Simulation summary

1. TaMo2VSe8 (space group P3m1), [11-20] axis strained uniaxially by -0.75%: rev-vdW-DF2 DOS within ~0.4 eV of E_F 0.330 states/eV per atom, spin polarisation near the Fermi level -8.88 %, maximum spin magnetic moment on a single atom 0.852 μ_B, E_strained − E_unstrained 0.568 meV/atom, uniaxial stress σ (positive in tension) -1.120 GPa
2. Zn2CuRu (space group Fm-3m): PBEsol DOS within ~0.4 eV of E_F 0.447 states/eV per atom
3. Ga2Ru3B2 (space group Cmmm), [001] axis strained uniaxially by +3.6%: PBEsol DOS within ~0.2 eV of E_F 0.537 states/eV per atom, E_strained − E_unstrained 9.980 meV/atom, uniaxial stress σ (positive in tension) 5.481 GPa
4. Ta2Zr2Ge3 (space group C2/m): PBEsol cell volume per atom 17.9 Å3/atom
5. Hf5TiRh4 (space group P4/mmm): PET-OMat-S (machine-learned potential) elastic stiffness constant C44 55.45 GPa, Poisson's ratio (Hill) 0.409
6. MnFe5GeGa (space group Amm2): HSE06 magnetization M 2.33 μB/atom
7. GaIn5As3Sb3 (space group Pmm2): PET-OMat-S (machine-learned potential) modulus of rigidity (Hill average) 21.66 GPa, aggregate Young's modulus Y (VRH) 55.56 GPa, Poisson's ratio (Hill) 0.283, hardness (Vickers, empirical estimate) 3.270 GPa, longitudinal sound velocity v_l (polycrystalline) 3.657 km/s, aggregate shear-wave velocity V_S 2.013 km/s
8. ZnAl2O4 spinel (space group Fd-3m), +1.5% shear strain between [001] and [110]: GLLB-SC calculated smallest direct gap 6.651 eV
9. C4S6 (space group P21/c), -3% biaxial strain in the (010) plane, other dimensions held: LDA calculated smallest direct gap 1.578 eV
10. GaCdTiMg (space group Pmmm), under biaxial strain of -0.5% in the (010) plane: LAK DOS within ~0.2 eV of E_F 0.438 states/eV per atom, average electron speed at the Fermi level 4.603 10⁵ m/s
11. Ga (space group Im-3m): r2SCAN cell volume per atom 18.2 Å3/atom; vs lab value: Ga (Cmcm): volume 18.68 Å³/atom (257 K, diffraction)
12. TaNb3As4Se4 (space group C2), at 2.5 GPa: r2SCAN distance from Nb to its farthest first-shell neighbor 2.980 angstrom, volume change -2.014 %